Calculated properties

Cu2GeO6Sn (Pmm2) was studied in r²SCAN+D3(BJ) (remark: not the ground state), where its maximum local spin moment equals 0.703 μ_B. CoKO2 (P4/nmm) (ε_biax = -2% in the (001) plane) was studied in PBEsol (remark: not the ground state), where its maximum local spin moment equals 2.643 μ_B, its strain energy per atom equals 6.391 meV/atom and its ⟨σ∥⟩ (tension positive) equals -3.586 GPa. F6GaInMn (P312) (ε_biax = -1.5% in the (0001) plane) was studied in PBEsol, where its maximum local spin moment equals 4.338 μ_B, its strain energy per atom equals 2.089 meV/atom and its ⟨σ∥⟩ (tension positive) equals -1.358 GPa. MoO3Y (Pnma) ([001] axis strained uniaxially by -1.2%) was studied in r²SCAN+D3(BJ)-ATM (remark: not the ground state), where its maximum local spin moment equals 1.890 μ_B. AsCaMoO6 (P312) was studied in LAK, where its maximum local spin moment equals 0.830 μ_B. Within HSE06, CuF6Ge (P-1) ((001) plane strained biaxially by -1.5%, remaining dimensions unchanged) is found to have a maximum local spin moment of 0.868 μ_B. Mn2CoAl (F-43m) (+3% shear strain between [110] and [001]) was studied in TASK (remark: doubtful: the run may have ended in a false, metastable or unconverged electronic or spin state), where its maximum local spin moment equals 3.782 μ_B. copper chromium diselenide (CuCrSe2) (R3m) (at a pressure of 10 GPa) was studied in v2-sregTM, where its maximum local spin moment equals 2.894 μ_B. Within HISS, Hg4MnSe2Te3 (Imm2) (remark: not the ground state) is found to have a maximum local spin moment of 4.695 μ_B. Within SCAN+rVV10, ilmenite-type cobalt(II) titanate is found to have a maximum local spin moment of 2.662 μ_B. When it is measured, the ordered moment is 3.08 μB (for Co, at 1.5 K, by neutron diffraction, on a powder). Within HSE06, VCr3Se5S (P1) is found to have a maximum local spin moment of 3.186 μ_B. Within HSE06, CsNdO2 (R-3m) (at 8 GPa) is found to have a maximum local spin moment of 2.894 μ_B. Within PBEsol, C2MgMnO6 (R-3) (ε_biax = -1% in the (10-10) plane) is found to have a maximum local spin moment of 4.325 μ_B, a strain energy per atom of 1.177 meV/atom and a ⟨σ∥⟩ (tension positive) of -1.968 GPa. Within rVV10, TiWS2Te2 (P-6m2) (+2% uniaxial strain along [11-20], other dimensions held) is found to have a maximum local spin moment of 0.197 μ_B, a strain energy per atom of 3.635 meV/atom and an axial stress under uniaxial loading (tensile positive) of 2.432 GPa. Within r2SCAN, BiF6InV (P3) is found to have a maximum local spin moment of 2.389 μ_B. Within PBEsol, CaF6Mn (R-3m) is found to have a maximum local spin moment of 2.476 μ_B.